DFT results

monoclinic AlGaCu2O4 (space group C2/m), -0.5% biaxial strain in the (001) plane
functional: DFT (PBE)
theoretical band gap: 1.31 eV
experiment: unstrained CuAl0.5Ga0.5O2 (alloy, R-3m): band gap = 2.84 eV (optical absorption)

orthorhombic NbTi2CN2 (space group Amm2), +1% biaxial strain in the (100) plane
functional: r2SCAN+rVV10
theoretical band gap: 0.00 eV

Sb2FeNiS2 (space group Pm)
functional: DFT (PBEsol)
remark: doubtful
theoretical band gap: 0.00 eV

PbLaAlO4 (space group I4mm)
functional: GW (G0W0 from PBE)
theoretical band gap: 4.25 eV

trigonal ZnCdS2 (space group P3m1), +1.2% biaxial strain in the (10-10) plane
functional: PBE0@PBE
theoretical band gap: 2.80 eV

trigonal Ga4TeSe3 (space group P-3m1), P-3m1 order with 17% unlike pairs
functional: HSE06@PBE
theoretical band gap: 1.08 eV

Ge3C (space group P-4m2), +3.6% shear strain between [100] and [001]
functional: DFT (r2SCAN)
theoretical band gap: 0.00 eV

fcc Ca (space group Fm-3m), at 8 GPa
functional: DFT-LDA
theoretical band gap: 0.00 eV
experiment: Ca (Fm-3m) at ambient pressure: band gap = 0 eV (a metal, no gap)